First-principles data

SCAN gives Br substituting for Te in LiSbTe2 [P-421m] (1 in 16) (remark: doubtful: it includes the strain energy of another functional's geometry) a substitutional energy of -0.9 eV.
r2SCAN+rVV10 gives a 2D slab of 3R-tungsten disulphide (1 layer thick) an ionisation energy of 5.9 eV. Measurements on WS2 (R3m) find an ionisation energy of 5.74 eV (film, 1 layer).
DFT (r2SCAN) predicts that Ru substituting for Ni in L12 NiPt3 [Pm-3m] (1 in 8) has a mean density of states in a window of roughly ±0.4 eV centred on EF of 1.140 states/eV per atom, a spin polarization around the Fermi energy of -34.48 % and a largest local magnetic moment (spin contribution) of 1.650 Bohr magnetons.
PET-OMat-S (machine-learned potential) gives Y2Sc3In3N8 [Pmm2, #25] an E_form of -1.0 eV/atom.
DFT (PBEsol) predicts that a Fe_{Mo} center in molybdenum (site fraction 1/32) has an a-axis lattice constant of 3.123 Å, an average distance from the dopant site to its 8 nearest neighbors of 2.701 Å and a relative change in volume per atom of -0.717 %.
PBE+D3(BJ) predicts that a sheet of 2H-SnS2 [P-3m1] (1 layer) has an ionisation energy of 6.8 eV. When SnS2 (P-3m1) is measured, the ionisation energy is 6.44 eV (single crystal, 300 K, slight surface contamination, possible band bending, XPS).
DFT (PBEsol) predicts that a neutral As vacancy in K2GeAs2 [Ibam] (30-atom cell) has a total spin moment ms of the cell of 1 Bohr magnetons and a largest local magnetic moment (spin contribution) of 0.071 Bohr magnetons.
HSEsol gives GeSi5N8 [Pm, #6] a calculated widest DOS gap near the Fermi level EF of 5.542 eV and a calculated ε(lowest unoccupied) − ε(highest occupied) of 5.542 eV.